LDA gives Ba3Sn2As4 (P21/c) (+1.2% uniaxial strain along [001]) a unit cell dimension a of 7.931 Å, a b-axis length of 19.51 Å, a lattice parameter c of 7.959 Å, a D_calc of 5.525 g/cm3, a mean nearest-neighbour (NN) spacing of 2.826 Å and a shortest Sn–neighbor distance in the first coordination shell of 2.584 Å. In the lab, Ba3Sn2As4 (P21/c) shows a = 8.066, b = 19.861, c = 7.931 Å (X-ray diffraction, on the paper's own axes). GGA-PBEsol gives GeSc₂Te₄ (Fmmm, orthorhombic) a D_calc of 5.779 g/cm3 and a mean nearest-neighbour (NN) spacing of 2.878 Å. rVV10 gives Ge₂V₂Te₅ (P3̄m1, trigonal) (P3̄m1 ordering, 29% unlike pairs) an atomic volume of 27.2 A^3/atom. r²SCAN gives ZrSiO4 (F-43m) (-0.5% biaxial strain in the (110) plane) a strain energy per atom of 0.403 meV atom⁻¹ and a half-trace of the in-plane stress tensor (compression negative) of -0.551 GPa. PET-OMat-S (machine-learned potential) gives monoclinic GaAlO₃ (biaxially strained by -1% in the (001) plane) a strain energy per atom of 2.393 meV atom⁻¹ and a half-trace of the in-plane stress tensor (compression negative) of -3.692 GPa. r²SCAN predicts that cubic indium oxide has a formation energy of -1.85 eV atom⁻¹. Measurements on it find a formation enthalpy of -925.8 kJ/mol (298 K, Kubaschewski thermochemical tables). PET-MAD-S 1.6 (machine-learned potential) predicts that BaSrTiHfO₆ (I4̄, tetragonal) (biaxially strained by +1% in the (110) plane) has a strain energy per atom of 2.763 meV atom⁻¹ and a half-trace of the in-plane stress tensor (compression negative) of 3.295 GPa. r²SCAN gives IGZO (InGaZnO₄) (R3m, rhombohedral) (biaxially strained by -1.5% in the (0001) plane) a directionally averaged hole effective mass (harmonic mean) of 1.169 mₑ. MACE-MPA-0 (machine-learned potential) predicts that L12 Pd₃Pt has an isotropic aggregate V_P of 4.245 km s⁻¹, a v_t (polycrystal) of 2.010 km s⁻¹ and a Θ_D (elastic) of 270.6 K. PET-MAD-S 1.6 (machine-learned potential) predicts that Zn4S3Se (P3m1) (+2% uniaxial strain along [0001]) has an atomic volume of 20.6 A^3/atom. revTPSS gives BeY2P2S (P-6m2) an average electron effective mass of 0.57 mₑ. PBE+D3(BJ) gives Sn3C2Ge (I-4m2) (remark: doubtful) a near-Fermi-level density of states (DOS, window half-width ≈ 0.2 eV) of 0.104 states/eV per atom. r²SCAN+D3(BJ)-ATM predicts that HfSn3O8 (C222) (on the lattice of HfTi3O8) has a theoretical electronic band gap of 4.35 eV. GGA-PBEsol predicts that Ba₂ZrMoO₆ (Fm3̄m, cubic) (-1.2% strain applied along the [111] axis) has a near-Fermi-level density of states (DOS, window half-width ≈ 0.2 eV) of 0.377 states/eV per atom, a spin polarisation in the vicinity of the Fermi level of 21.35 %, a strain energy per atom of 1.415 meV atom⁻¹ and an applied uniaxial stress (σ > 0 for tension) of -2.568 GPa. LDA gives Ag (Fm-3m) a near-Fermi-level density of states (DOS, window half-width ≈ 0.2 eV) of 0.256 states/eV per atom and a ⟨v_F⟩ of 14.37 10⁵ m/s. GGA-PBE gives Pd6SiGe2 (P3) (+1.6% biaxial strain in the (0001) plane) (remark: doubtful) a strain energy per atom of 1.706 meV atom⁻¹. LAK gives aluminum tantalate (AlTaO₄) (Cmmm, orthorhombic) (remark: doubtful: it includes the strain energy of another functional's geometry) a total-energy difference E − E_Pbcn of 64.75 meV atom⁻¹. GGA-PBEsol gives ordered Si₀.₅Ge₀.₅ (P6̄m2, hexagonal) (-2% strain applied along the [112̄0] axis) an atomic volume of 21.0 A^3/atom. GGA-PBEsol predicts that 4H-silicon carbide (under 3 GPa) has an ε_s of 10.5. In the lab, SiC (4H, P63mc) at ambient pressure shows a static permittivity of 9.7 (300 K). r²SCAN predicts that CoFe₇N₂ (P4/mmm, tetragonal) (remark: doubtful: it includes the strain energy of another functional's geometry) has a formation energy of -0.05 eV atom⁻¹. r²SCAN predicts that In4GaP5 (Imm2) (-3.6% uniaxial strain along [001], other dimensions held) has an average electron effective mass of 0.11 mₑ. GGA-PBEsol gives TaSi₂Ge₃ (P3m1, trigonal) a near-Fermi-level density of states (DOS, window half-width ≈ 0.2 eV) of 0.637 states/eV per atom. LDA gives Si₂GeO₆ (C222, orthorhombic) (biaxially strained by -1% in the (010) plane) an average electron effective mass of 0.55 mₑ. LDA gives WReS₄ (P6̄m2, hexagonal) a near-Fermi-level density of states (DOS, window half-width ≈ 0.2 eV) of 0.608 states/eV per atom and a maximum local spin moment of 0.000 μB. SevenNet-0 (machine-learned potential) gives HfVMo₂N₄ (Pmm2, orthorhombic) an atomic volume of 10.2 A^3/atom. GGA-PBEsol predicts that PtCd (R3̄m, rhombohedral) has a unit cell dimension a of 2.920 Å and an average of the 12 shortest interatomic distances from the Cd site of 2.871 Å. BLYP predicts that TaW₃C₂ (P6₃/mmc, hexagonal) has a near-Fermi-level density of states (DOS, window half-width ≈ 0.4 eV) of 0.685 states/eV per atom. MEAM (force field) predicts that alpha′-CoFe (biaxially strained by -2% in the (001) plane) (remark: without LO-TO splitting) has a maximum zone-center phonon frequency (no LO-TO splitting) of 296 cm^-1. GGA-PBE predicts that lonsdaleite (C) (P63/mmc) has a theoretical electronic band gap of 3.34 eV. Experiment gives C (diamond, Fd-3m) a band gap of 5.4 eV (0 K). B3LYP predicts that GaAl2N3 (Cmc21) (on the lattice of InAl2N3) has a theoretical smallest valence-to-conduction band gap at the same k-point of 4.197 eV. Experiment gives GaAl2N3 (alloy, P63mc) a band gap of 4.87 eV (film, optical transmittance and reflectance). r²SCAN+D3(BJ) predicts that GaAlPSb (Pmm2, orthorhombic) has an average electron effective mass of 0.17 mₑ. LDA gives CuAu-ordered In₀.₅Ga₀.₅Sb (biaxially strained by +1% in the (001) plane) a strain energy per atom of 1.436 meV atom⁻¹ and a half-trace of the in-plane stress tensor (compression negative) of 0.720 GPa.